{"compound": "NbFeMn₂O₆", "space_group": "R3", "method": "r²SCAN+U", "max. atomic moment [μ_B]": 4.18, "μ0M [T]": 0.00, "lowest energy among non-FM spin configurations, referenced to FM [meV per magnetic atom]": -70}
{"compound": "Hf4NS", "space_group": "P-6m2", "method": "r2SCAN", "max. atomic moment [μ_B]": 0.11, "abs(P(EF)) [%]": 5}
{"compound": "Eu₂O₂Te", "space_group": "I4/mmm", "method": "r2SCAN", "max. atomic moment [μ_B]": 6.12, "μ0M [T]": 1.35, "abs(P(EF)) [%]": 75, "lowest energy among non-FM spin configurations, referenced to FM [meV per magnetic atom]": 7}
{"compound": "Ca26AgS27", "space_group": "I4/mmm", "method": "r2SCAN", "remark": "the magnetic order is undecided", "max. atomic moment [μ_B]": 0.25, "μ0M [T]": 0.01}
{"compound": "Cu₂Ni₅", "space_group": "C2/m", "method": "r2SCAN", "remark": "the magnetic order is undecided", "max. atomic moment [μ_B]": 0.79, "μ0M [T]": 0.00, "abs(P(EF)) [%]": 0.0, "lowest energy among non-FM spin configurations, referenced to FM [meV per magnetic atom]": 0.0}
{"compound": "Ru₂CsP₂", "space_group": "P4/mmm", "method": "r²SCAN+rVV10", "max. atomic moment [μ_B]": 0.45, "μ0M [T]": 0.00, "abs(P(EF)) [%]": 0.0, "lowest energy among non-FM spin configurations, referenced to FM [meV per magnetic atom]": -7}
{"compound": "GdCrGe3", "space_group": "P63/mmc", "method": "r2SCAN", "max. atomic moment [μ_B]": 7.04, "μ0M [T]": 0.00, "abs(P(EF)) [%]": 0.0, "lowest energy among non-FM spin configurations, referenced to FM [meV per magnetic atom]": -33}
{"compound": "Ga₂NpSi", "space_group": "Cmcm", "method": "r2SCAN", "max. atomic moment [μ_B]": 3.62, "μ0M [T]": 0.00, "abs(P(EF)) [%]": 0.0, "lowest energy among non-FM spin configurations, referenced to FM [meV per magnetic atom]": -15}
{"compound": "Hf₂PdTe₂", "space_group": "I4/mmm", "method": "r2SCAN", "max. atomic moment [μ_B]": 0.25, "μ0M [T]": 0.00, "abs(P(EF)) [%]": 0.0, "lowest energy among non-FM spin configurations, referenced to FM [meV per magnetic atom]": -4}
{"compound": "CeP", "space_group": "Fm-3m", "method": "r²SCAN+rVV10", "max. atomic moment [μ_B]": 0.84, "μ0M [T]": 0.20, "abs(P(EF)) [%]": 86, "lowest energy among non-FM spin configurations, referenced to FM [meV per magnetic atom]": 1, "experiment": "ordered moment 0.8 μB (for Ce)"}
{"compound": "FeGdBr", "space_group": "P3̄m1", "method": "r²SCAN+rVV10", "remark": "the magnetic order is undecided", "max. atomic moment [μ_B]": 7.25, "μ0M [T]": 0.96, "abs(P(EF)) [%]": 61, "lowest energy among non-FM spin configurations, referenced to FM [meV per magnetic atom]": -145}
{"compound": "Co₂HfSiC", "space_group": "Cmcm", "method": "r2SCAN", "max. atomic moment [μ_B]": 0.65, "μ0M [T]": 0.00, "abs(P(EF)) [%]": 0.0, "lowest energy among non-FM spin configurations, referenced to FM [meV per magnetic atom]": -10.9}
{"compound": "Rh₇Sr₃Li₂", "space_group": "R3̄m", "method": "r2SCAN", "remark": "the magnetic order is undecided", "max. atomic moment [μ_B]": 0.29, "μ0M [T]": 0.09, "abs(P(EF)) [%]": 7, "lowest energy among non-FM spin configurations, referenced to FM [meV per magnetic atom]": 0.0}
{"compound": "FeNbAs", "space_group": "Pnma", "method": "r²SCAN+rVV10", "max. atomic moment [μ_B]": 1.98, "μ0M [T]": 0.00, "abs(P(EF)) [%]": 0.0, "lowest energy among non-FM spin configurations, referenced to FM [meV per magnetic atom]": -65}
{"compound": "GdSeI", "space_group": "Pmmn", "method": "r²SCAN+rVV10", "max. atomic moment [μ_B]": 6.99, "μ0M [T]": 0.00, "lowest energy among non-FM spin configurations, referenced to FM [meV per magnetic atom]": -4}
{"compound": "MgCu4Sn-type Ni₄MgY", "method": "r2SCAN", "remark": "the magnetic order is undecided", "max. atomic moment [μ_B]": 0.16, "μ0M [T]": 0.07, "abs(P(EF)) [%]": 27, "lowest energy among non-FM spin configurations, referenced to FM [meV per magnetic atom]": 1}
{"compound": "NiCoSc", "space_group": "Imma", "method": "r2SCAN", "max. atomic moment [μ_B]": 1.44, "μ0M [T]": 0.31, "abs(P(EF)) [%]": 44, "lowest energy among non-FM spin configurations, referenced to FM [meV per magnetic atom]": 16}
{"compound": "HfPdF₆", "space_group": "R3̄", "method": "r²SCAN+rVV10", "max. atomic moment [μ_B]": 1.46, "μ0M [T]": 0.00, "lowest energy among non-FM spin configurations, referenced to FM [meV per magnetic atom]": -5}
{"compound": "GaIr₂Eu₂C", "space_group": "Immm", "method": "r2SCAN", "max. atomic moment [μ_B]": 6.64, "μ0M [T]": 1.28, "abs(P(EF)) [%]": 61, "lowest energy among non-FM spin configurations, referenced to FM [meV per magnetic atom]": 5}
{"compound": "FeRbO₂", "space_group": "Fd3̄m", "method": "r²SCAN+U", "max. atomic moment [μ_B]": 3.62, "μ0M [T]": 0.00, "lowest energy among non-FM spin configurations, referenced to FM [meV per magnetic atom]": -419, "experiment": "FeRbO2 (Pbca): ordered moment 3.925 μB (for Fe, neutron powder diffraction)"}
{"compound": "CoLaSi₂", "space_group": "Cmcm", "method": "r2SCAN", "remark": "the magnetic order is undecided", "max. atomic moment [μ_B]": 0.50, "μ0M [T]": 0.00, "abs(P(EF)) [%]": 0.0, "lowest energy among non-FM spin configurations, referenced to FM [meV per magnetic atom]": -2}
{"compound": "GdHSe", "space_group": "P-6m2", "method": "r2SCAN", "max. atomic moment [μ_B]": 6.86, "μ0M [T]": 0.00, "lowest energy among non-FM spin configurations, referenced to FM [meV per magnetic atom]": -4}
{"compound": "BeEu₂SiF₂", "space_group": "R3m", "method": "HSE06", "max. atomic moment [μ_B]": 6.77, "μ0M [T]": 1.46, "lowest energy among non-FM spin configurations, referenced to FM [meV per magnetic atom]": 0.0}
{"compound": "V2Mo5S13", "space_group": "R3", "method": "LDA", "max. atomic moment [μ_B]": 1.52, "μ0M [T]": 0.00, "abs(P(EF)) [%]": 0.0, "lowest energy among non-FM spin configurations, referenced to FM [meV per magnetic atom]": -4}